Calculated properties

Within DFT-LDA, the point defect Ga$_{Be}$ in HgBeS$_2$ (space group P-4m2, No. 115) (substituted fraction x = 1/8) (remark: doubtful: it includes the strain energy of another functional's geometry) is found to have a substitution energy E$_{sub}$ of 1.7 eV.
Within HSE06 hybrid DFT, the point defect C$_{O}$ in Al$_3$La$_9$O$_2$ (space group P-3m1, No. 164) (substituted fraction x = 1/4) is found to have a substitution energy E$_{sub}$ of 4.9 eV.
Within r²SCAN+D3(BJ), a nanosheet of Au$_2$BrI (space group P4$_2$cm, No. 101) (N = 2 layers) (remark: doubtful) is found to have an ionisation energy of 4.5 eV.
Within GGA-PBEsol, a neutral La vacancy (next to 4 Cl and 2 In) in La4InCl5 (space group C2/m) (30-atom cell, from the pure elements) is found to have a formation enthalpy of 1.4 eV.
Ga$_5$NiIr$_6$ (space group Immm, No. 71) was studied in GGA-PBEsol, where its speed of sound (longitudinal, polycrystalline) equals 4.767 km s⁻¹, its polycrystalline transverse sound velocity equals 2.273 km s⁻¹ and its Debye temperature derived from elastic moduli equals 319.9 K.
Ga$_5$InN$_6$ (100) (space group C2, No. 5) (14.6 Å thick film) was studied in HSE06 hybrid DFT, where its mean nearest-neighbor separation equals 1.933 Å, its height difference between the highest and lowest nuclei in the film equals 13.23 Å and its minimum distance between any two atoms equals 1.844 Å.
The point defect Cd$_{Mg}$ in Rh$_4$ScMg (space group F-43m, No. 216) (substituted fraction x = 1/4) was studied in BEEF-vdW, where its electronic DOS in a window of about ±0.4 eV centered on the Fermi energy equals 0.952 states/eV per atom.
Al5P4Sb (space group Cm) was studied in HSE12s, where its theoretical lowest direct band-gap energy E$_{dir}$ equals 1.363 eV and its reciprocal of the direction-averaged inverse hole effective mass equals 0.342 m0.
Within GGA-PBEsol, CuWTi (space group P4/nmm, No. 129) is found to have a mean atomic volume of 14 A^3/atom.
PtCo (101) (space group P4/nmm, No. 129) (10.0 Å thick film) was studied in HSE12s, where its work function Φ equals 4.6 eV.
When undoped NbSrNO2 (perovskite, I4/mcm) is measured, the band gap is 1.8 eV (powder, UV-vis diffuse reflectance spectroscopy). The point defect Ba$_{Sr}$ in NbSrNO$_2$ (space group P4mm, No. 99) (substituted fraction x = 1/8) was studied in optB88-vdW, where its theoretical largest eigenvalue gap in the neighborhood of the Fermi level equals 1.469 eV and its theoretical E$_{LUMO}$ − E$_{HOMO}$ equals 1.469 eV.
Within r²SCAN+rVV10, the point defect Cr$_{Mg}$ in MoMgN$_2$ (space group P6$_3$/mmc, No. 194) (substituted fraction x = 1/8) is found to have a substitution energy E$_{sub}$ of 2.1 eV.
Mo$_4$W$_5$Nb (101) (space group P4/mmm, No. 123) (12.4 Å thick film) was studied in r2SCAN meta-GGA, where its work function Φ equals 3.9 eV.
In the lab, bulk BiPdSe (P213) shows a band gap of 0 eV (a metal, no gap). Within HSE06 hybrid DFT, BiPdSe (001) (space group P2$_1$3, No. 198) (6.4 Å thick film) is found to have a theoretical band gap of 0.7 eV.
Within PET-OMat-S (machine-learned potential), PtFeSc$_2$ (110) (space group P4/mmm, No. 123) (6.7 Å thick film) is found to have a surface energy γ of 1.5 J m⁻².
Within r2SCAN meta-GGA, the point defect N$_{O}$ in a sheet of TlMoOCl$_4$ (substituted fraction x = 1/4) (remark: doubtful) is found to have a theoretical largest eigenvalue gap in the neighborhood of the Fermi level of 0.705 eV.